Ge2Pb5Si4Sn (Cm) by DFT (r2SCAN) => energy of formation 0.26 eV per atom
Hf2InN (R3m) by RPA@r2SCAN => energy of formation -1.02 eV per atom
GePdTa (P-6m2) by DFT (PBEsol) => resistivity at 300 K 48.0 μΩ cm
Ni3Pd (I4/mmm), in the Pt3Pd lattice by BLYP => net moment 0.64 μB per atom [experimental value: unstrained Ni0.75Pd0.25 (alloy, Fm-3m): saturation moment per atom = 0.59 μB]
C3MoN3Nb5 (P3m1) by DFT (r2SCAN) => resistivity at 300 K 34.9 μΩ cm
chalcopyrite CdP2Si by PET-OMAD-S (machine-learned potential) => volume 20.9 Å³ per atom
HfIn4Ta (P4/mmm), -1% (001) biaxial strain by DFT (PBEsol) (remark: without LO-TO splitting) => top optical phonon 171 cm⁻¹
Ge3PbC4 (Pm) by hybrid DFT (HSE06) (remark: without LO-TO splitting) => top optical phonon 1061 cm⁻¹
Ga2In2Se3Te (Cm), +2% (100) biaxial strain by DFT-LDA => volume 27.9 Å³ per atom
GeNi2Ru2Si3Sr2 (C2), +0.75% (001) biaxial strain by HSE12s+SOC => volume 17.7 Å³ per atom
ScPdCoIn (F-43m) by DFT (r2SCAN) => energy of formation -0.58 eV per atom
HfO8SrV2 (C2/m), uniaxially strained by -0.75% along [001] by DFT (r2SCAN) => volume 15.3 Å³ per atom
AlAsInP (P2221) by DFT (r2SCAN) => volume 24.2 Å³ per atom
SnCl2 (C2/m), +2.4% biaxial strain in the (100) plane by r2SCAN+rVV10 => longest distance from Cl to its first shell of neighbours 2.913 Å, strain normal to the (100) plane -4.143 %
CMo2N2Zr (P3m1) by DFT (r2SCAN) => lowest optical phonon at the zone centre (negative if imaginary) 93.31 cm⁻¹
InLiS2 (R3m) by DFT (PBEsol) => bulk modulus 37 GPa
L11 CuPt (R-3m) by MEAM (force field) => lowest optical phonon at the zone centre (negative if imaginary) 96.96 cm⁻¹
NS3Y4 (I4/mmm) by DFT (r2SCAN) => density 4.912 g/cm³, mean distance to the nearest neighbour 2.564 Å, lattice constant a 5.411 Å, lattice constant c 10.76 Å, mean distance from the N site to its 6 nearest neighbours 2.587 Å
B3InSb4 (P-4m2) by SCAN (remark: doubtful: it includes the strain energy of another functional's geometry) => energy of formation 0.42 eV per atom
Zr2TaNbO8F2 (P2), +1.5% biaxial strain in the (001) plane by hybrid DFT (HSE06) => volume 13.5 Å³ per atom
CaCo3ZnAl (P2/m) by DFT (r2SCAN) => energy of formation -0.14 eV per atom
Ga3N7Sc4 (R3m) by DFT (r2SCAN) => volume 10.5 Å³ per atom
Mo (Im-3m) by hybrid DFT (HSE06) => density of states within about 0.2 eV of the Fermi level 0.443 states/eV per atom, mean Fermi velocity 9.698 10⁵ m/s
Ag3KNa2PSb (R3m) by r2SCAN+D4 (remark: doubtful: it includes the strain energy of another functional's geometry) => energy of formation -0.34 eV per atom
Ag2CdTe4V (I-42m), uniaxially strained by -1% along [001] by N12 => volume 31.0 Å³ per atom
Ca3MgN (Pm-3m) by PET-MAD-S 1.6 (machine-learned potential) => lowest optical phonon at the zone centre (negative if imaginary) 154.9 cm⁻¹
rocksalt MgTe by DFT (r2SCAN) (remark: doubtful) => static permittivity 23.2 [experimental value: MgTe (β, wurtzite, P63mc): static permittivity = 6.1]
Al2KNbO6 (C2/m) by DFT (PBEsol) => lowest optical phonon at the zone centre (negative if imaginary) -91.48 cm⁻¹, mean electronic relative permittivity 3.796, long-wavelength refractive index (mean over directions) 1.948
O6Sc2Sr3 (I4/mmm), +1.2% (001) biaxial strain by DFT (r2SCAN) (remark: without LO-TO splitting) => top optical phonon 690 cm⁻¹
ordered In0.375Ga0.625As (P3m1) by DFT-LDA (remark: doubtful: it includes the strain energy of another functional's geometry) => energy of formation -0.23 eV per atom
IrMoV2 (P4/mmm) by HSE12s => volume 13.7 Å³ per atom
Co2NbSi2Ta (P-4m2), -0.75% (001) biaxial strain by MACE-MPA-0 (machine-learned potential) => volume 15.1 Å³ per atom